[PBE] TaWSe4, sheet: cell parameter a = 3.403 Å, unit-cell edge length b = 5.899 Å, mean nearest-neighbor separation = 2.566 Å, out-of-plane distance between the outermost atoms = 3.392 Å, minimum first-shell coordination distance d_min of Ta = 2.587 Å, first-shell Ta bond distance (max.) = 2.612 Å
[PBE+U] Bi4CoNi3O12 (P-1): cell parameter a = 5.492 Å, unit-cell edge length b = 5.725 Å, unit cell dimension c = 7.832 Å
[LDA] TiNiCu (I4mm), +1% strain applied along the [110] axis: cell parameter a = 3.077 Å, unit cell dimension c = 7.694 Å, calculated density = 7.756 g/cc, mean nearest-neighbor separation = 2.489 Å, minimum first-shell coordination distance d_min of Cu = 2.503 Å, first-shell Cu bond distance (max.) = 2.567 Å
[PBEsol] CoPd (Pmmn), +1.5% biaxial strain parallel to (010): cell parameter a = 2.676 Å, unit-cell edge length b = 3.466 Å, unit cell dimension c = 5.506 Å, calculated density = 10.75 g/cc, mean nearest-neighbor separation = 2.491 Å, minimum first-shell coordination distance d_min of Co = 2.462 Å
[PBEsol] ordered Hf0.5Ti0.5Ge (Pmma), +2.4% biaxial strain parallel to (001): cell parameter a = 7.730 Å, unit-cell edge length b = 3.881 Å, unit cell dimension c = 4.561 Å, calculated density = 9.021 g/cc, mean nearest-neighbor separation = 2.739 Å, minimum first-shell coordination distance d_min of Ge = 2.739 Å
[PBEsol] ordered Rb0.5Li0.5F (C2/c), +0.8% strain applied along the [100] axis: cell parameter a = 5.833 Å, unit-cell edge length b = 11.09 Å, unit cell dimension c = 7.762 Å, calculated density = 3.471 g/cc, mean nearest-neighbor separation = 2.074 Å, minimum first-shell coordination distance d_min of Li = 1.810 Å [experiment: Rb0.5Li0.5F (C2/c): a = 5.83, b = 11.16, c = 7.86 Å (diffraction, on the paper's own axes)]
[PBEsol] Ga2AlP3 (Cmc2_1), +1.6% biaxial strain parallel to (100): cell parameter a = 3.809 Å, unit-cell edge length b = 20.27 Å, unit cell dimension c = 6.427 Å, calculated density = 3.471 g/cc, mean nearest-neighbor separation = 2.367 Å, minimum first-shell coordination distance d_min of Ga = 2.365 Å
[r²SCAN] Ti3Nb3Al2C4 (P-3m1), +1% biaxial strain parallel to (0001): cell parameter a = 3.128 Å, unit cell dimension c = 18.80 Å, calculated density = 5.466 g/cc, mean nearest-neighbor separation = 2.276 Å, minimum first-shell coordination distance d_min of Al = 2.887 Å, first-shell Al bond distance (max.) = 3.128 Å
[PBE+U] Fe2Cr3CoO8 (Cm): cell parameter a = 10.33 Å, unit-cell edge length b = 6.061 Å, unit cell dimension c = 6.038 Å, angle β between the conventional lattice vectors a and c = 125.5 deg
[PBEsol] ordered Hf0.5Ti0.5O2 (P2_1/m), +3.6% strain applied along the [010] axis: cell parameter a = 5.608 Å, unit-cell edge length b = 3.459 Å, unit cell dimension c = 7.122 Å, calculated density = 7.480 g/cc, mean nearest-neighbor separation = 1.957 Å, minimum first-shell coordination distance d_min of Hf = 2.037 Å [experiment: unstrained Hf0.5Ti0.5O2 (Pbcn): density 7.21 g/cm³]
[PBE] ordered Hf0.5Zr0.5N (C2/m), -2.4% strain applied along the [010] axis: cell parameter a = 10.45 Å, unit-cell edge length b = 3.256 Å, unit cell dimension c = 5.640 Å, calculated density = 10.46 g/cc, mean nearest-neighbor separation = 2.251 Å, minimum first-shell coordination distance d_min of Zr = 2.270 Å
[PBE+U] Eu4Au9Cd13 (P-6m2): cell parameter a = 12.86 Å, unit cell dimension c = 4.438 Å
[rVV10] molysite (iron(III) chloride) (remark: not the ground state): cell parameter a = 6.112 Å, unit cell dimension c = 17.21 Å, calculated density = 2.902 g/cc, mean nearest-neighbor separation = 2.407 Å, minimum first-shell coordination distance d_min of Cl = 2.407 Å, first-shell Cl bond distance (max.) = 2.419 Å [experiment: a = 6.06 Å (hR8, hexagonal axes), density 2.898 g/cm³ (298 K)]
[PBE] LaCoO2S (Pmm2): cell parameter a = 3.443 Å, unit-cell edge length b = 3.700 Å, unit cell dimension c = 5.954 Å, calculated density = 5.733 g/cc, mean nearest-neighbor separation = 2.093 Å
[PBEsol] Pb2SiSe4 (P2_1/c), -0.75% biaxial strain parallel to (001): cell parameter a = 8.397 Å, unit-cell edge length b = 7.082 Å, unit cell dimension c = 13.67 Å, calculated density = 6.505 g/cc, mean nearest-neighbor separation = 2.469 Å, minimum first-shell coordination distance d_min of Se = 2.279 Å [experiment: Pb2SiSe4 (P21/c): a = 8.567, b = 7.074, c = 13.616 Å (diffraction, on the paper's own axes)]
[PBEsol] ordered Cd0.5Hg0.5Te (P3m1), -2% biaxial strain parallel to (0001): cell parameter a = 4.493 Å, unit cell dimension c = 7.637 Å, calculated density = 7.066 g/cc, mean nearest-neighbor separation = 2.786 Å, minimum first-shell coordination distance d_min of Hg = 2.793 Å, first-shell Hg bond distance (max.) = 2.804 Å
[PBEsol] Nb2Se5 (I4/mmm), at 2 GPa: cell parameter a = 6.752 Å, unit cell dimension c = 11.38 Å, calculated density = 3.718 g/cc, mean nearest-neighbor separation = 2.398 Å, shortest interatomic distance involving Nb = 2.343 Å
[PBEsol] Hf4AuAgAl6 (C2/m): cell parameter a = 8.994 Å, unit-cell edge length b = 5.287 Å, unit cell dimension c = 9.155 Å, calculated density = 9.578 g/cc, mean nearest-neighbor separation = 2.759 Å, angle β between the conventional lattice vectors a and c = 109.9 deg
[PBE+D3(BJ)] ZrMoS4 (P-6m2): cell parameter a = 3.335 Å, unit cell dimension c = 12.00 Å, calculated density = 4.532 g/cc, mean nearest-neighbor separation = 2.483 Å
[r²SCAN] Cs2LiInCl6 (R-3m): cell parameter a = 7.336 Å, unit cell dimension c = 36.29 Å, calculated density = 3.536 g/cc, mean nearest-neighbor separation = 2.762 Å, minimum first-shell coordination distance d_min of In = 2.525 Å, first-shell In bond distance (max.) = 2.533 Å [experiment: a = 7.318, c = 36.24 Å (diffraction)]
[LDA] Na2H2OS (Pm), -0.8% uniaxial strain along [001]: cell parameter a = 3.484 Å, unit-cell edge length b = 3.801 Å, unit cell dimension c = 5.928 Å, calculated density = 2.059 g/cc, mean nearest-neighbor separation = 1.543 Å, minimum first-shell coordination distance d_min of O = 0.978 Å
[PBEsol] NiB (Cmcm), -0.75% uniaxial strain along [001]: cell parameter a = 2.905 Å, unit-cell edge length b = 7.309 Å, unit cell dimension c = 2.947 Å, calculated density = 7.378 g/cc, mean nearest-neighbor separation = 1.931 Å, minimum first-shell coordination distance d_min of B = 1.781 Å [experiment: NiB (oC8, Cmcm): a = 2.93 Å (on the paper's own axes); unstrained NiB (CrB type, Cmcm): density 7.13 g/cm³]
[r²SCAN] Si6Ge3CSn2 (Cm), -1.5% biaxial strain parallel to (001): cell parameter a = 16.74 Å, unit-cell edge length b = 3.839 Å, unit cell dimension c = 7.891 Å, calculated density = 4.274 g/cc, mean nearest-neighbor separation = 2.270 Å, minimum first-shell coordination distance d_min of Ge = 2.052 Å
[PBE] Zr5C2N3 (R-3m), -1.5% biaxial strain parallel to (0001): cell parameter a = 3.237 Å, unit cell dimension c = 40.56 Å, calculated density = 7.066 g/cc, mean nearest-neighbor separation = 2.294 Å, minimum first-shell coordination distance d_min of N = 2.279 Å, first-shell N bond distance (max.) = 2.336 Å
[PBE] TiIrO3 (R3c): cell parameter a = 5.005 Å, unit cell dimension c = 15.18 Å, calculated density = 8.714 g/cc, mean nearest-neighbor separation = 1.997 Å
[r²SCAN] Hf2Ti2CN3 (Cm), -0.8% biaxial strain in the (001) plane: cell parameter a = 10.23 Å, unit-cell edge length b = 3.104 Å, unit cell dimension c = 5.450 Å, calculated density = 9.876 g/cc, mean nearest-neighbor separation = 2.175 Å, minimum first-shell coordination distance d_min of N = 2.159 Å
[LDA] RuNi (R-3m): cell parameter a = 2.570 Å, unit cell dimension c = 12.32 Å, calculated density = 11.29 g/cc, mean nearest-neighbor separation = 2.534 Å, minimum first-shell coordination distance d_min of Ni = 2.534 Å, first-shell Ni bond distance (max.) = 2.570 Å
[PBE] hafnium indium carbide MAX phase: cell parameter a = 3.327 Å, unit cell dimension c = 14.89 Å, calculated density = 11.26 g/cc, mean nearest-neighbor separation = 2.495 Å [experiment: a = 3.31 Å (powder, X-ray diffraction), density 11.57 g/cm³ (theoretical density from lattice parameters)]
[PBE+D3(BJ)] ordered MoS0.25Se1.25Te0.5 (Pm), -2.25% strain applied along the [010] axis: cell parameter a = 5.759 Å, unit-cell edge length b = 3.236 Å, unit cell dimension c = 12.92 Å, calculated density = 7.351 g/cc, mean nearest-neighbor separation = 2.519 Å, minimum first-shell coordination distance d_min of Se = 2.517 Å
[PBEsol] cubic potassium hexachlorotellurate, P = 1 GPa: cell parameter a = 9.889 Å, calculated density = 2.875 g/cc, mean nearest-neighbor separation = 2.739 Å, minimum first-shell coordination distance d_min of Te = 2.523 Å, first-shell Te bond distance (max.) = 2.523 Å, ΔV/V = -5.560 % [experiment: K2TeCl6 (K2PtCl6 type (J1_1), Fm-3m) at ambient pressure: a = 10.16 Å; K2TeCl6 (phase not stated) at ambient pressure: density 2.645 g/cm³]
[r²SCAN] Mg3FeSi2O8 (Pmc2_1), +2% biaxial strain parallel to (001): cell parameter a = 6.137 Å, unit-cell edge length b = 4.844 Å, unit cell dimension c = 10.07 Å, calculated density = 3.473 g/cc, mean nearest-neighbor separation = 1.764 Å, minimum first-shell coordination distance d_min of Mg = 2.038 Å
[PBE+D3(BJ)] Mo3SnS4Se4 (Pmm2): cell parameter a = 3.244 Å, unit-cell edge length b = 12.35 Å, unit cell dimension c = 5.955 Å, calculated density = 5.919 g/cc, mean nearest-neighbor separation = 2.470 Å